Computed values

hybrid DFT (HSE06) run on TlCu3Se2 in C2/m finished: calculated bandgap energy = 0.95 eV
DFT (r2SCAN) run on Pb(HF)(AsF6)2 in P21/c finished: calculated bandgap energy = 6.22 eV
DFT (r2SCAN) run on GaHf11N12 in No. 187 finished: V/N = 12.0 A^3/atom
Our DFT code (r²SCAN) run on GaP with 35% GaAs, doped with 10^16 cm⁻³ Cd, grown at 850 °C with anion share 0.45 finished: decimal logarithm of the hole number density per cubic centimetre = 16.00, E_A − E_V = 0.0462 eV, supersaturation Δμ = -0.976 eV
DFT (r2SCAN) run on Tb2TiN2S2 in No. 64 finished: Wulff-averaged surface energy = 0.59 J/m², percentage area of the main crystallographic form in the equilibrium habit = 60 %, equilibrium morphology flatness = 2.99, crystal elongation from the Wulff construction = 1, degree of sphericity of the equilibrium crystal habit = 0.71, 5 nm particle formation energy = -1.996 eV per atom
DFT (r2SCAN) run on Na2MoO4 in No. 15 finished: V/N = 13.6 A^3/atom [experiment: Na2MoO4 (Fd-3m): volume = 13.50 Å³/atom (298 K, diffraction)]
DFT (r2SCAN) run on Ba2CaH6 in No. 139 finished: mass density = 3.52 g/cc, energy above the lowest-energy combination of other phases = 65 meV atom⁻¹, cohesive energy = 2.82 eV per atom
DFT (r2SCAN) run on B2 NiGa in No. 221, (111)-oriented surface, spin-restricted finished: surface formation energy = 1.42 J/m²
the study of doping limits (r²SCAN, against HSE06's band edges) run on monoclinic Cu2SiS3 in No. 9 finished: p-type doping limit above the VBM = -0.39 eV, CBM energy minus n-type Fermi-level pinning energy = 1.24 eV
r²SCAN+rVV10 run on BiHgZnO3 in No. 10 finished: mass density = 8.89 g/cc, energy above the lowest-energy combination of other phases = 46 meV atom⁻¹, cohesive energy = 3.40 eV per atom
DFT (r2SCAN) run on NC|Si3|CH3 with 12×10¹² holes per cm² finished: Stark shift ΔE_g = 3 meV, gate bias voltage = -5.02 V, CET = 1.72 nm
VASP (PBEsol with hybrid band edges) run on zinc-doped GaAs with a dopant concentration of 10^17.4 cm⁻³, annealed at 400 °C after growth at 600 °C, an anion share of 0.38 and a hydrogen partial pressure of 10^−1 bar (remark: in holes, at the solubility limit) finished: common logarithm of the doping limit per cubic centimetre = 19.23
DFT (r2SCAN) run on PaAs in Fm-3m, (100) surface finished: surface formation energy = 1.11 J/m²
Our DFT code (PBEsol) run on ZrO2: monoclinic ZrO2 with 1 C and 2 Y added, and 2 Zr removed, structure 5e956a finished: E_rel (start = 0) = -0.29 eV
hybrid DFT (HSE06) run on double perovskite Ba2SmSbO6 (remark: 4f levels left out) finished: calculated bandgap energy = 5.93 eV
DFT (r2SCAN) run on Si: silicon with 1 N and 2 Si added, structure ad9473 finished: E_rel (start = 0) = -0.67 eV
DFT (r2SCAN) run on TaON in No. 109, (100)-oriented surface finished: ionisation energy = 6.56 eV
DFT-PBE run on Al Σ11(113) with two C finished: γ_GB = -0.288 J/m², work of separation W_sep = 1.80 J/m², weakest-bound solute segregation energy = -0.682 eV, GB excess volume = 0.288 angstrom
DFT (r2SCAN) run on RbLaSe2 in R-3m finished: net magnetization = 0.00 μB per atom
DFT-PBE run on Li2MgPt in No. 225 finished: enthalpy of formation = -0.47 eV per atom
DFT (r2SCAN) run on CuPdO2 in No. 47, (101)-oriented surface finished: electron work function = 5.43 eV
rev-vdW-DF2 run on ordered GeSe0.5S0.5 in No. 11 finished: V/N = 22.3 A^3/atom
effective-mass theory with HSE06 parameters and dopant level run on GaP (dopant: Mg, dopant density: 3×10¹⁵/cm³, applied strain: +0.6%) finished: BE = 43.5 meV, ⟨r²⟩^(1/2) = 2.55 nm
DFT (r2SCAN) run on SiC: 4H-SiC with 2 C and 3 O added, in charge state −1, structure c03971 finished: E_rel (start = 0) = 0.50 eV